Task: estimate the DFT-r2SCAN result for SnSiGe₂(11-20) (R3m, no. 160) (4.1 Å film, hydrogen-capped).
Answer: ionization energy 5.12 eV

Q: What does DFT (LDA) give for an aluminum atom occupying a tin lattice site (Al_Sn) (site 2 of 3) in Sn₃Ge₃N₈ (Pm, no. 6) (1 in 6)?
A: The calculated widest gap near the Fermi level is 1.297 eV and the calculated gap between filled and empty levels is 0.000 eV.

Q: What does HSE06@PBE give for rock-salt barium selenide(110) (Fm-3m, no. 225) (6.9 Å film)?
A: The electron affinity is 2.18 eV.
When BaSe (cubic, Fm-3m) is measured, the electron affinity is 0.95 eV (298 K).

Task: estimate the r2SCAN+D3(BJ) result for a nanosheet of WSSe (P-3m1, no. 164) (3 layers).
Answer: cleavage energy 0.48 J/m2

Task: estimate the DFT-r2SCAN result for NbWSe₃Te (P3m1, no. 156) (remark: doubtful).
Answer: density of states within about 0.4 eV of the Fermi level 0.429 states/eV per atom

Q: What does DFT (LDA) give for a nanosheet of 2H-tantalum disulfide (2 layers)?
A: The work function is 6.21 eV.
Experiment gives TaS2 (P63/mmc) a work function of 5.6 eV.

Task: estimate the DFT-PBEsol result for L10 CuNi(110) (P4/mmm, no. 123) (15.7 Å film).
Answer: mean distance to the nearest neighbour 2.447 Å, distance between the film's outermost nuclei 13.94 Å and shortest distance between two atoms 2.404 Å

Task: estimate the DFT (LDA) result for a (10-10) surface slab of cadmium selenide (CdSe) (about 11 Å thick).
Answer: ionization energy 5.79 eV

Q: What does PW91 give for the (11-20) surface of AlBN2 (P3m1) (7.1 Å film)?
A: The electron affinity is 2.50 eV.

Q: What does DFT-PBEsol give for In₃P₂Sb (I-4m2, no. 119)?
A: The volume is 28.2 Å³/atom.

Task: estimate the DFT-PBEsol result for Cd₂AsCl (P3m1, no. 156).
Answer: lowest optical phonon at the zone centre (negative if imaginary) 30.43 cm⁻¹

Q: What does RPBE give for parkerite-type Pd₃Bi₂Se₂?
A: The density of states within about 0.4 eV of the Fermi level is 0.363 states/eV per atom.